First-principles data

AgFeSe2 (space group Pna21) by r²SCAN+rVV10 -> maximum atomic magnetic moment μ_max 3.42 μ_B, saturation magnetisation μ_0M_s 0.00 T, ferromagnetic stabilization energy relative to the lowest competing magnetic order -466 meV per magnetic atom
Mn3CsO6 (space group Cm, monoclinic) by r²SCAN+U -> net magnetic moment μ 0.0 μB/atom
eitelite Na2MgC2O6 by HSE06 -> calculated direct band gap 6.70 eV, ρ 2.73 g/cm³, formation energy ΔEcp relative to the most competing phases -10 meV/atom [expt.: density 2.729 g/cm³ (288 K)]
TaCsN2 (space group I-42d, tetragonal) by HSEsol -> calculated VBM–CBM gap 3.2 eV [expt.: TaCsN2 (Fd-3m): band gap 2.2 eV (powder, diffuse reflectance)]
BiLaBa2O6 (space group I4/m, tetragonal) by HSE06 -> calculated direct band gap 3.77 eV [expt.: BiLaBa2O6 (monoclinic double perovskite, C2/m): optical gap 1.77 eV (powder, diffuse reflectance)]
EuSiP2O8 (space group R-3, rhombohedral) by r²SCAN (remark: the magnetic order is undecided) -> net magnetic moment μ 0.6 μB/atom
Sr2GaTaO6 (space group I4/m) by r²SCAN -> ρ 7.06 g/cm³, formation energy ΔEcp relative to the most competing phases -36 meV/atom, atomisation energy per atom 6.17 eV/atom
Li4Mn3O8 (space group R-3m) by r²SCAN+U -> calculated direct band gap 2.37 eV
Ga2MgS4 (space group I-4, tetragonal) by r²SCAN -> net magnetic moment μ 0.0 μB/atom
IrNiMn2 (space group P4/mmm, tetragonal) by r²SCAN -> E_form -0.4 eV/atom
Li17PO7 (space group I4mm, tetragonal) by r²SCAN -> calculated VBM–CBM gap 2.2 eV
K2P3 (space group Fmmm, orthorhombic) by DD-RSH-CAM -> calculated VBM–CBM gap 1.9 eV
Na3BS3 (space group C2/c, monoclinic) by HSE06 -> calculated direct band gap 3.77 eV
cubic perovskite NiTlF3 (space group Pm-3m, cubic) by r²SCAN -> maximum atomic magnetic moment μ_max 1.70 μ_B, saturation magnetisation μ_0M_s 0.00 T, ferromagnetic stabilization energy relative to the lowest competing magnetic order -95 meV per magnetic atom [expt.: NiTlF3 (6H, P63/mmc): saturation moment per atom 0.084 μB (77 K)]
antifluorite Cu2Te by rev-vdW-DF2 -> net magnetic moment μ 0.0 μB/atom
Mo2LiO4 (space group P-1, triclinic) by r²SCAN+rVV10 -> shear elastic modulus 58.5 GPa, modulus of elasticity in tension 149 GPa